Calculated properties

We ran DFT-r2SCAN on calcium magnesium selenide (CaMg3Se4) in Pm-3m and found that its directionally averaged hole effective mass (harmonic mean) is 0.386 m₀, its highest phonon frequency at q = 0 for the cell used in the calculation is 271.8 cm⁻¹ and its MgSe–CaSe mixing energy (Fm-3m endmembers as reference) is 58.26 meV/atom.
When ordered LaW2Si0.5Ge1.5C in I4mm (+0.8% uniaxial strain along [110]) is calculated with DFT-PBEsol (remark: without LO-TO splitting), the maximum zone-center phonon frequency (no LO-TO splitting) is 745 cm⁻¹.
When hafnium zirconium nitride (HfZr2N) in C2 (+0.5% uniaxial strain along [100]) is calculated with DFT-r2SCAN, the N(E) within ~0.2 eV of E_F is 0.448 states/eV per atom, the strain energy per atom is 0.268 meV/atom and the uniaxial stress σ (positive in tension) is 0.899 GPa.
We ran DFT-PBEsol on intermetallic YScCu2Ga2 in P-3m1 and found that its bulk resistivity at room temperature is 26.2 μΩ-cm.
We ran PET-MAD-S 1.6 (machine-learned potential) on Zn2Sn2Bi3As in C2 and found that its average volume per atom is 32.1 Å3/atom.
We ran DFT-r2SCAN on ordered Si0.5Ge0.1Sn0.4 in I-4m2 and found that its effective mass of electrons is 0.11 m₀.
We ran AM05 on C15 Cr2Zr in Fd-3m and found that its average volume per atom is 14.6 Å3/atom. In the lab, it shows a volume of 15.65 Å³/atom (diffraction).
We ran PET-OMat-S (machine-learned potential) on molybdenum nitride (Mo3N) in P6_322 and found that its E_form is -0.25 eV/atom.
We ran mBJ+SOC on MgN2Si in R3m and found that its computed smallest valence-to-conduction band gap at the same k-point is 2.482 eV. As measured, MgN2Si (Pna21) has a smallest direct gap of 6.35 eV (film, optical transmittance).
When anti-K2NiF4-type OSb2Sr4 is calculated with MACE-MPA-0 (machine-learned potential), the lowest zone-center optical phonon frequency (negative if imaginary) is 63.96 cm⁻¹.
When SrGaSb in P3m1 is calculated with DFT-PBEsol, the average volume per atom is 28.4 Å3/atom.
When ordered Cd0.75Zn0.25Te0.75S0.25 in Pmm2 (+2% uniaxial strain along [001], other dimensions held) is calculated with DFT-PBEsol, the lowest zone-center optical phonon frequency (negative if imaginary) is 31.59 cm⁻¹.
We ran DFT-PBEsol on strontium silicide (SrSi) in R-3m (on the lattice of SrAl) and found that its ρ_0λ along c is 59.79 10⁻¹⁶ Ω m².
We ran DFT-r2SCAN on post-perovskite GeMgO3 in Cmcm and found that its elastic-constant Debye temperature T_D is 600.2 K.
When cadmium copper vanadium oxide (CdCuVO4) in Cm is calculated with DFT (LDA) (remark: doubtful: it includes the strain energy of another functional's geometry), the E_form is -1.61 eV/atom.
When CaF6He2Ti in Fm-3m (on the lattice of CaHe2ZrF6) is calculated with DFT-PBEsol, the lowest zone-center optical phonon frequency (negative if imaginary) is 92.74 cm⁻¹, the direction-averaged optical dielectric constant is 2.119, the static refractive index n(0) averaged over directions is 1.456 and the double refraction (n_e − n_o) is 0.000.
We ran PET-OMat-S (machine-learned potential) on β-Ga2O3 in C2/m (+1.2% biaxial strain in the (100) plane) and found that its strain energy per atom is 2.185 meV/atom and its average of the two in-plane principal stresses (tension taken as positive) is 2.574 GPa.
We ran DFT (LDA) on hafnium ruthenium telluride (HfRuTe) in F-43m (remark: doubtful: the gap is so narrow that the bands may be inverted) and found that its directionally averaged hole effective mass (harmonic mean) is 0.303 m₀.
We ran DFT-HSE06 on barium magnesium silicide (Ba2Mg3Si) in R-3m and found that its average volume per atom is 29.6 Å3/atom.
When NiAs-type AlAs is calculated with DFT-r2SCAN, the E_form is -0.31 eV/atom. Experimentally, AlAs (cubic, F-43m) has a formation enthalpy of -116.3 kJ/mol (298 K).
We ran PET-OMat-S (machine-learned potential) on ordered AlAs0.25Sb0.75 in P3m1 and found that its lowest zone-center optical phonon frequency (negative if imaginary) is 42.18 cm⁻¹.
When silver boride (AgB) in I4/mmm is calculated with SevenNet-l3i5 (machine-learned potential), the lowest zone-center optical phonon frequency (negative if imaginary) is -158.2 cm⁻¹.
When CHf2N3V2 in Pmm2 is calculated with DFT-HSE06, the N(E) within ~0.2 eV of E_F is 0.124 states/eV per atom, the spin polarization near the Fermi level is -9.88 % and the maximum spin magnetic moment on a single atom is 1.774 μB.
We ran DFT-PBEsol on ordered Sn0.3Si0.7 in I-4m2 (on the lattice of Ge3Si7) and found that its lowest zone-center optical phonon frequency (negative if imaginary) is -41.50 cm⁻¹.
We ran r²SCAN+D3(BJ)-ATM on Cd3ZnO4 in P-43m (+1% biaxial strain in the (110) plane) and found that its strain energy per atom is 1.191 meV/atom and its average of the two in-plane principal stresses (tension taken as positive) is 1.307 GPa.
We ran DFT-PBEsol on RbAg3TeSe in P3m1 and found that its average volume per atom is 32.1 Å3/atom.
We ran PET-OMat-S (machine-learned potential) on copper indium nitride (Cu6In2N) in Fm-3m (remark: without LO-TO splitting) and found that its maximum zone-center phonon frequency (no LO-TO splitting) is 374 cm⁻¹.
We ran PET-MAD-S 1.6 (machine-learned potential) on SrCu2Sn2 in C2/m (+2% uniaxial strain along [001], other dimensions held) and found that its strain energy per atom is 3.270 meV/atom and its uniaxial stress σ (positive in tension) is 2.275 GPa.
We ran GFN1-xTB (tight binding) on ordered Si0.3Ge0.7 in R3m and found that its lowest zone-center optical phonon frequency (negative if imaginary) is 41.56 cm⁻¹.
We ran DFT-PBEsol on intermetallic NbAu3 in P4/nmm and found that its lowest zone-center optical phonon frequency (negative if imaginary) is 15.19 cm⁻¹.
When O2Si in I-42d is calculated with DFT-HSE06 (remark: doubtful: it includes the strain energy of another functional's geometry), the E_form is -2.93 eV/atom. Experiment gives O2Si (alpha, P3121) a formation enthalpy of -910.94 kJ/mol (298 K).
When Nb5VMo2 in C2 (-4.5% uniaxial strain along [100], other dimensions held) is calculated with rVV10, the computed energy band gap is 0.00 eV.